DFT results

antiperovskite Ca3SnO [Pm-3m] / DFT (r2SCAN) / computed E_g^dir: 0.14 eV / computed band gap with SOC: 0.00 eV
AlVO4 [Cmcm] / DFT (r2SCAN) / computed E_g^dir: 3.54 eV
Nd3NS3 [Pnma] / DFT (r2SCAN) (remark: 4f levels left out) / computed E_g^dir: 1.52 eV
Ruddlesden–Popper Li2Nb2O7Sr [I4/mmm] / DFT (r2SCAN) / computed E_g^dir: 2.49 eV
LuCuS2 [P3m1] / DFT (r2SCAN) / computed E_g^dir: 2.30 eV
Li2Sn(OH)6 [P21/c] / DFT (r2SCAN) / computed E_g^dir: 4.71 eV / computed band gap with SOC: 4.71 eV
BNa2O5U [Cmcm] / r2SCAN+U / computed E_g^dir: 2.11 eV / computed band gap with SOC: 1.88 eV
davanite (K2O15Si6Ti) / DFT (r2SCAN) / computed E_g^dir: 3.93 eV
CuHO5STl [P2_1/m] / r2SCAN+rVV10 / computed E_g^dir: 1.60 eV / computed band gap with SOC: 1.58 eV
Rb2PtSe2 [Immm] / r2SCAN+rVV10 / computed E_g^dir: 1.88 eV / computed band gap with SOC: 1.24 eV
Fe2OS2Sr [Pmmn] / DFT (r2SCAN) / computed E_g^dir: 0.56 eV
Cs3Fe2Cl9 [P-3m1] / r2SCAN+U+rVV10 / computed E_g^dir: 2.31 eV
orthorhombic P2Si [Pnma] / r2SCAN+rVV10 / computed E_g^dir: 1.53 eV [expt.: smallest direct gap = 2.26 eV (orthorhombic layered, polarisation-resolved reflectance contrast)]
Ba2S3Sr [P-3m1] / r2SCAN+rVV10 / computed E_g^dir: 2.77 eV
Ba2Cu2F2SSe [P4mm] / DFT (r2SCAN) / computed E_g^dir: 1.79 eV
O3TeZn [Pbca] / DFT (r2SCAN) / computed E_g^dir: 4.01 eV / computed band gap with SOC: 3.96 eV
Cs2O7U2 [C2/m] / DFT (r2SCAN) / computed E_g^dir: 1.93 eV / computed band gap with SOC: 1.40 eV
α-BeH2 [Ibam] / DFT (r2SCAN) / computed E_g^dir: 6.00 eV
AgGaMgSe3 [Cm] / r2SCAN+rVV10 / computed E_g^dir: 0.80 eV
BaF6Os [R-3] / DFT (r2SCAN) / computed E_g^dir: 0.68 eV / computed band gap with SOC: 0.39 eV
Cr-jarosite Cr3H6KO14S2 / r2SCAN+U / computed E_g^dir: 2.84 eV
Ag2CuTe4V [P-42m] / r2SCAN+rVV10 / computed E_g^dir: 0.90 eV / computed band gap with SOC: 0.56 eV
Li4N2Sr [I4_1/amd] / DFT (r2SCAN) / computed E_g^dir: 1.58 eV
ilmenite-type O3SbTl [R-3] / r2SCAN+rVV10 / computed E_g^dir: 2.96 eV / computed band gap with SOC: 2.68 eV